Cs3AlF6 (Fm-3m): calculated and measured properties

Lattice constant a. Calculations give 9.33 Å with HSE and 9.422 Å with GGA-PBE. Measurements give 9.323 Å (diffraction).

Volume. Calculations give 19.79 Å³/atom with PET-MAD-S 1.6 (machine-learned potential), 20.3 Å³/atom with PBE0, 20.3 Å³/atom with HSE, 20.91 Å³/atom with GGA-PBE, 19.56 Å³/atom with GGA-PBEsol, 20.94 Å³/atom with SevenNet-0 (machine-learned potential), 20.35 Å³/atom with SevenNet-l3i5+D3(BJ) (machine-learned potential), 19.84 Å³/atom with r²SCAN, 19.33 Å³/atom with SCAN+rVV10 and 19.53 Å³/atom with WC. In the lab it is 20.26 Å³/atom (diffraction).